Simulation summary

[DFT (PBEsol)] platinum monosilicide in P6_3mc, No. 186: density of states within about 0.2 eV of the Fermi level = 0.302 states/eV per atom, mean Fermi velocity = 9.818 10⁵ m/s
[DFT (PBEsol)] wurtzite gallium mononitride, (11-20) plane strained biaxially by -3%: volume = 11.1 Å³/atom; vs expt.: unstrained GaN (P63mc): volume = 11.52 Å³/atom (diffraction)
[DFT (PBEsol)] CaTiMoO6 in P312, No. 149, +2% [0001] uniaxial strain: energy relative to the unstrained cell = 1.219 meV/atom, uniaxial stress, positive in tension = 1.837 GPa
[DFT (PBE)] TaNbRu2 in P4/mmm, No. 123, (001) plane strained biaxially by -1.2%: lowest optical phonon at the zone centre (negative if imaginary) = 105.0 cm⁻¹